DFT results

Q: What does PBE+D3 give for ordered Cd0.5Zn0.5Te [R3m, No. 160] ((0001) in-plane biaxial strain of -3.6%, no out-of-plane cell relaxation)?
A: The mean electron effective mass is 0.08 m_e.

Q: What does SevenNet-l3i5 (machine-learned potential) give for AuZnAl [F-43m, No. 216]?
A: The lowest optical phonon at the zone centre (negative if imaginary) is 126.6 cm⁻¹.

Q: What does r2SCAN meta-GGA give for Co4AlGe [P-6m2, No. 187]?
A: The net magnetic moment is 0.92 μB/atom.

Task: estimate the vdW-DF-C09 result for Ni3Si [Pm-3m].
Answer: Poisson's ratio (Hill average) 0.293, longitudinal speed of sound in a polycrystal 6.816 km/s, transverse speed of sound in a polycrystal 3.688 km/s and elastic Debye temperature 560.7 K

Task: estimate the PET-OMat-S (machine-learned potential) result for Hf4NbN5 [I4/mmm].
Answer: volume 11.5 Å³/atom

Task: estimate the GLLB-SC result for HfSiO4 [Cmmm, No. 65] (pressure: 5 GPa).
Answer: mean electron effective mass 0.61 m_e

Q: What does DFT (PBE) give for Ag2AlGaSe4 [I-4, No. 82]?
A: The volume is 25.5 Å³/atom.

Q: What does DFT-LDA give for Cu6In3Al2GaO12 [P-31m, No. 162] (+1% isotropic strain within the (0001) plane)?
A: The calculated band gap is 0.59 eV.

Task: estimate the r2SCAN meta-GGA result for Cs2AlGaS4 [C2, No. 5] (-1.2% isotropic strain within the (001) plane).
Answer: hole mass (harmonic mean over directions) 2.031 m_e, energy relative to the unstrained cell 1.088 meV/atom and mean in-plane stress, positive in tension -0.395 GPa

Q: What does DFT (PBE) give for Nb3Sn [Pm-3m, No. 221]?
A: The formation energy is -0.04 eV/atom.
Measurements on NbSn0.3333 (alloy, Pm-3n) find a formation enthalpy of -21.59 kJ/mol, or -0.1678 eV/atom (298 K, Knudsen effusion mass spectrometry at high temperature).

Q: What does PET-OMAD-S (machine-learned potential) give for Sb2B3N5 [R3m]?
A: The lowest optical phonon at the zone centre (negative if imaginary) is -33.95 cm⁻¹.

Q: What does DFT (PBEsol) give for Fe5Co4Ni [P4/mmm, No. 123]?
A: The volume is 11.0 Å³/atom.

Q: What does DFT (PBE) give for fcc Fe [Fm-3m] (remark: not the ground state; doubtful)?
A: The density of states within about 0.2 eV of the Fermi level is 1.480 states/eV per atom, the elastic constant C11 is 334.9 GPa, the elastic constant C12 is 148.8 GPa, the Poisson's ratio (Hill average) is 0.230 and the longitudinal speed of sound in a polycrystal is 6.706 km/s.
In the lab, it shows a C11 of 154 GPa (γ (fcc), single crystal, 1428 K, adiabatic, approximate) and a C12 of 122 GPa (γ (fcc), single crystal, 1428 K, adiabatic, approximate). In the lab, Fe (Im-3m) shows a Poisson's ratio of 0.3 (polycrystalline average) and a longitudinal speed of sound of 5900 m/s (298 K).

Q: What does mBJ give for MgSnZn2O4 [P-42m, No. 111] (uniaxial [001] strain of +1.6%, laterally clamped)?
A: The mean electron effective mass is 0.59 m_e.

Q: What does PBE+U give for Cd2TiMnO6 [P4/mmm, No. 123]?
A: The largest spin moment on one atom is 3.169 μB.

Task: estimate the PET-OMat-S (machine-learned potential) result for Cr3Ru3P2 [Pm, No. 6].
Answer: lowest optical phonon at the zone centre (negative if imaginary) 102.3 cm⁻¹

Task: estimate the DFT (PBE) result for ReMoO6 [P6/mmm, No. 191] (+1% isotropic strain within the (10-10) plane) (remark: doubtful).
Answer: density of states within about 0.4 eV of the Fermi level 0.235 states/eV per atom

Task: estimate the DFT (PBEsol) result for D022 VNi3.
Answer: lattice constant a 3.480 Å, lattice constant c 7.110 Å, density 8.758 g/cm³, mean distance to the nearest neighbour 2.460 Å, shortest distance from Ni to its first shell of neighbours 2.460 Å and longest distance from Ni to its first shell of neighbours 2.487 Å
When it is measured, a = 3.522, c = 7.184 Å (diffraction).

Q: What does r2SCAN meta-GGA give for Sn2Sb2Se5 [Cm, No. 8] (uniaxial strain ε = -2% along [100])?
A: The longest distance from Se to its first shell of neighbours is 3.254 Å and the mean transverse strain is 0.426 %.

Task: estimate the DFT (PBE) result for CuAl3 [Cmmm, No. 65].
Answer: density of states within about 0.2 eV of the Fermi level 0.351 states/eV per atom, mean Fermi velocity 10.47 10⁵ m/s, Drude plasma energy (mean over directions) 9.671 eV and resistivity times mean free path, ρλ (mean over directions) 6.795 10⁻¹⁶ Ω m²

Task: estimate the MACE-MPA-0 (machine-learned potential) result for AlInO3 [R3c, No. 161] (uniaxial strain ε = -1.5% along [11-20]).
Answer: energy relative to the unstrained cell 1.950 meV/atom and uniaxial stress, positive in tension -3.930 GPa

Q: What does DFT (PBEsol) give for Hg3SeTe2 [P3m1, No. 156] (uniaxial strain ε = -2.4% along [0001])?
A: The lattice constant a is 4.554 Å, the lattice constant c is 10.79 Å, the density is 8.017 g/cm³, the mean distance to the nearest neighbour is 2.730 Å, the shortest distance from Te to its first shell of neighbours is 2.786 Å and the longest distance from Te to its first shell of neighbours is 2.805 Å.

Task: estimate the DFT-LDA result for Ti3SiO8 [C2, No. 5] (remark: doubtful).
Answer: mean electron effective mass 1.39 m_e

Q: What does PBE+D3(BJ) give for SbSeI [Pnma] (+1% uniaxial strain along [100], other dimensions held)?
A: The energy relative to the unstrained cell is 0.273 meV/atom and the uniaxial stress, positive in tension is 0.328 GPa.